Calculated properties

formula & symmetry & system & theory & remark & result & measured \\
\hline
ScInAlN3 & C2/m & - & PET-OMat-S+D3(BJ) (machine-learned potential) & - & volume per atom 10.7 Å3/atom & - \\
1T-palladium ditelluride & - & under an applied pressure of 3 GPa & optB88-vdW & - & calculated bandgap energy 0.00 eV & PdTe2 (C6, P-3m1) at ambient pressure: band gap 0 eV (a metal, no gap) \\
MoCrO3S3 & No. 6 & - & PBE+D3(BJ) & - & unit-cell edge length a 5.434 angstrom; unit-cell parameter b 6.010 angstrom; unit-cell parameter c 5.557 angstrom; theoretical density 2.944 g/cm3; mean nearest-neighbour (NN) spacing 1.856 angstrom; conventional unit-cell parameter β 114.8 deg & - \\
CrMn3O8 & C2/m & +1.6% uniaxial strain along [001] & MACE-MPA-0 (machine-learned potential) & - & volume per atom 9.8 Å3/atom & - \\
CuAl & No. 221 & - & DFT-PBEsol & - & ΔE_f -0.16 eV per atom & CuAl (η2, C2/m): formation enthalpy -39.9 kJ/mol \\
C & Fd-3m & - & DFT-HSE06 & - & calculated smallest direct gap 7.065 eV & smallest direct gap 7.06 eV (extrapolated to 0 K, by spectroscopic ellipsometry, on type IIa diamond, or 7.14 eV by another analysis of the spectra) \\
Rh4SnAs & No. 166 & - & DFT-PBEsol & - & electronic DOS in a window of about ±0.2 eV centered on the Fermi energy 0.566 states/eV per atom & - \\
beta-carborundum & - & - & DFT-PBEsol & - & hole effective mass m_h* harmonically averaged over directions 0.493 m₀ & hole mass 0.45 m_e (3C) \\
InGa2P3 & No. 8 & under uniaxial strain of +2.25% in the [100] direction & DFT-PBEsol & - & first-shell Ga bond distance (max.) 2.422 angstrom; mean strain normal to the load axis -0.562 % & - \\
HfGeO4 (hafnium germanate) & No. 113 & - & DFT-r2SCAN & - & volume per atom 10.8 Å3/atom & HfGeO4 (I41/a): volume 10.34 Å³/atom (diffraction) \\
In2AlGaO6 & Cm & +1.5% biaxial strain in the (001) plane, other dimensions held & DFT-PBEsol & - & calculated smallest direct gap 1.834 eV & - \\
HfTi3O8 & No. 8 & - & DFT-PBE & - & unit-cell edge length a 12.65 angstrom; unit-cell parameter b 3.859 angstrom; unit-cell parameter c 8.842 angstrom; theoretical density 4.840 g/cm3; mean nearest-neighbour (NN) spacing 1.868 angstrom; conventional unit-cell parameter β 134.3 deg & - \\
BAlSb2 & No. 160 & biaxially strained by -1% in the (0001) plane & DFT-PBE & - & electronic DOS in a window of about ±0.2 eV centered on the Fermi energy 0.063 states/eV per atom; energy relative to the unstrained structure 1.994 meV atom⁻¹; average of the two in-plane principal stresses (tension taken as positive) -1.319 GPa & - \\
V2Se3Te & - & 2D sheet, ε_biax = -2.4% in plane & DFT-r2SCAN & - & maximum local spin moment 1.155 Bohr magnetons & - \\
Pt3NiSi4 & No. 6 & biaxially strained by -1% in the (001) plane & PET-MAD-S 1.6 (machine-learned potential) & - & energy relative to the unstrained structure 2.319 meV atom⁻¹; average of the two in-plane principal stresses (tension taken as positive) -2.624 GPa & - \\
Ba2HfSnSe6 & No. 123 & under an applied pressure of 2.5 GPa & DFT-PBE & - & volume per atom 29.2 Å3/atom & - \\
MnFe5Se6 & No. 164 & +2.4% (0001) biaxial strain, out-of-plane dimension fixed & MACE-MPA-0 (machine-learned potential) & - & energy relative to the unstrained structure 7.817 meV atom⁻¹; average of the two in-plane principal stresses (tension taken as positive) 2.953 GPa & - \\
FePtNi & No. 156 & - & revPBE & - & net magnetization 1.28 μB/atom & - \\
AgAl & P-6m2 & +0.8% biaxial strain in the (0001) plane & DFT-PBEsol & - & unit-cell edge length a 2.955 angstrom; unit-cell parameter c 4.326 angstrom; theoretical density 6.844 g/cm3; mean nearest-neighbour (NN) spacing 2.755 angstrom; distance from silver to the closest atom in its first coordination shell 2.755 angstrom; first-shell Ag bond distance (max.) 2.955 angstrom & - \\
Co4HfZrNi4 & No. 65 & cell parameters taken from Co4HfZrSi4 & DFT-PBEsol & - & mean nearest-neighbour (NN) spacing 2.329 angstrom; ⟨d_NN⟩ (Ni site, 5-fold coordination) 2.245 angstrom & - \\
Al4PSb3 & Pmm2 & -1% biaxial strain in the (001) plane & DFT-r2SCAN & doubtful & effective mass of electrons 0.26 m₀ & - \\
InGaN2 & P3m1 & -0.75% biaxial strain in the (0001) plane & DFT (LDA) & - & out-of-plane strain normal to (0001) 0.457 % & - \\
VN & P-6m2 & on the lattice of NbN & DFT-PBE & - & mean Fermi velocity ⟨v_F⟩ 1.933 10⁵ m/s & - \\
BeZnO2 & No. 156 & biaxially strained by +1.5% in the (0001) plane & PBE0@PBE & - & calculated bandgap energy 4.75 eV & - \\